crystal; space group; measured; functional; average volume per atom [Å3/atom]
triclinic C12H12N6O4; P-1, No. 2; volume = 10.56 Å³/atom (293 K, diffraction); r2SCAN+rVV10; 9.6
tetragonal CaPtAuGe2; P4/nmm, No. 129; -; DFT-r2SCAN; 19.6
hexagonal EuPd2Cu3; P6/mmm, No. 191; -; DFT-r2SCAN; 16.4
cubic NaBa4Am3O12; Im-3m, No. 229; -; DFT-r2SCAN; 16.2
Ba2ZnTeSe5; Cmc21; -; r2SCAN+rVV10; 28.8
Ba3Sr2Ca2; C2/m; -; DFT-r2SCAN; 56.3
HgNp2Cl6; C2/m; -; r2SCAN+rVV10; 32.5
hexagonal K6InO4; P6_3mc, No. 186; -; DFT-r2SCAN; 21.3